Computed values

Q: What does rVV10 give for HfVS2Te2 (P-6m2) (remark: without LO-TO splitting)?
A: The highest-frequency Γ mode without LO–TO splitting is 356 cm-1.

As measured, ZnO (P63mc) has a highest zone-centre phonon of 551.7 cm⁻¹ (single crystal, 10 K, inelastic neutron scattering).
Q: What does DFT-PBEsol give for wurtzite ZnO (P63mc) (remark: without LO-TO splitting)?
A: The highest-frequency Γ mode without LO–TO splitting is 532 cm-1.

Q: What does PET-OMAD-S+D3(BJ) (machine-learned potential) give for Li2TlGaSe4 (I-4) (remark: without LO-TO splitting)?
A: The highest-frequency Γ mode without LO–TO splitting is 417 cm-1.

Task: estimate the MACE-MPA-0 (machine-learned potential) result for CuAg2In (I4/mmm) (remark: without LO-TO splitting).
Answer: highest-frequency Γ mode without LO–TO splitting 154 cm-1

Q: What does BLYP give for La2AgSi (Fm-3m) (remark: without LO-TO splitting)?
A: The highest-frequency Γ mode without LO–TO splitting is 151 cm-1.

Q: What does DFT-HSE06 give for InGa6P7 (R3m) (-2% biaxial strain in the (0001) plane) (remark: without LO-TO splitting)?
A: The highest-frequency Γ mode without LO–TO splitting is 406 cm-1.

Q: What does PET-OMAD-S (machine-learned potential) give for SrPdTe (I4_1md) (remark: without LO-TO splitting)?
A: The highest-frequency Γ mode without LO–TO splitting is 194 cm-1.

Q: What does DFT-PBEsol give for SnGe3C2 (P3m1) (-1.6% biaxial strain in the (0001) plane) (remark: without LO-TO splitting)?
A: The highest-frequency Γ mode without LO–TO splitting is 648 cm-1.

Q: What does r2SCAN+D3(BJ) give for Sc2CF2 (P-3m1) (remark: without LO-TO splitting)?
A: The highest-frequency Γ mode without LO–TO splitting is 664 cm-1.

Task: estimate the DFT-r2SCAN result for In2Ga2AsP3 (R3m) (remark: without LO-TO splitting).
Answer: highest-frequency Γ mode without LO–TO splitting 469 cm-1

Q: What does PET-MAD-S 1.6+D3(BJ) (machine-learned potential) give for Sr2TeH2 (I4/mmm) (remark: without LO-TO splitting)?
A: The highest-frequency Γ mode without LO–TO splitting is 951 cm-1.

Task: estimate the DFT-PBEsol result for Cs5F4I (C2/m) (remark: without LO-TO splitting).
Answer: highest-frequency Γ mode without LO–TO splitting 203 cm-1